Shear modulus: theory against experiment

B1 LiCl
- lab: 19.3 GPa
- lab: 20.04 GPa (rock salt, 300 K, Hill average of single-crystal constants, ultrasonic pulse)
- lab: 19.26 GPa (rock salt, 295 K, Hill average of single-crystal constants, ultrasonic pulse)
- calculated, DFT-LDA: 27.61 GPa
- calculated, PBE0: 22.2 GPa
- calculated, DFT (PBE): 20.41 GPa

X2-Lu2SiO5
- lab: 71 GPa (polycrystal, 295 K, impulse excitation)
- calculated, r²SCAN+rVV10: 69 GPa
- calculated, r2SCAN meta-GGA: 68 GPa

Na (Im-3m)
- lab: 2.53 GPa (bcc, 298 K)
- lab: 1.7 GPa (295 K, acoustic)
- calculated, DFT-LDA: 3.13 GPa
- calculated, DFT (PBEsol): 2.81 GPa
- calculated, r2SCAN meta-GGA: 2.88 GPa

Ca3Fe2Si3O12 (Ia-3d)
- lab: 90 GPa (andradite garnet)
- calculated, PBE0: 87.8 GPa
- calculated, HSE06 hybrid DFT: 87.4 GPa
- calculated, DFT (PBEsol): 79.4 GPa

Be3Al2Si6O18 beryl
- lab: 78.8 GPa (beryl, single crystal, 298 K)
- lab: 79.15 GPa (beryl, single crystal, 298 K, sample of density 2.698 g/cm3, Hill average from single-crystal elastic constants, ultrasonic pulse)
- calculated, DFT (PBE): 72.2 GPa
- calculated, r2SCAN meta-GGA: 79 GPa
- calculated, HSE06 hybrid DFT: 78.8 GPa

Fe2AlB2 MAB phase
- lab: 107.7 GPa (298 K, mechanical resonance)
- calculated, DFT (PBEsol): 132 GPa
- calculated, r2SCAN meta-GGA: 157 GPa

rock-salt TiC (Fm-3m)
- lab: 186 GPa (single crystal, 298 K)
- lab: 188 GPa (isotropic average)
- lab: 184 GPa
- lab: 193 GPa (298 K)
- calculated, HSE06 hybrid DFT: 207 GPa
- calculated, PBE0: 211 GPa
- calculated, r2SCAN meta-GGA: 193 GPa

B13C2 (R-3m)
- lab: 203 GPa
- calculated, DFT (PBEsol): 153 GPa
- calculated, HSE06 hybrid DFT: 131.1 GPa
- calculated, r2SCAN meta-GGA: 165 GPa